Calculated properties

r²SCAN+D4 predicts that LiH2PO4·H2O [P1] has a volume of 8.8 Å³ per atom.
r²SCAN+D4 gives 4H-CdI2 [P6_3mc] a volume of 36.6 Å³ per atom. When CdI2 (P3m1) is measured, the volume is 35.45 Å³/atom (diffraction).